First-principles data

CdZn2STe2 [Cm, #8] | PBEsol (remark: without LO-TO splitting) | highest Γ-point phonon frequency 295 cm⁻¹
β-tin Ge [I41/amd] | PET-MAD-S 1.6 (machine-learned potential) (remark: without LO-TO splitting) | highest Γ-point phonon frequency 151 cm⁻¹; vs experimental value: Ge (Fd-3m): highest zone-centre phonon 301 cm⁻¹ (Raman spectroscopy)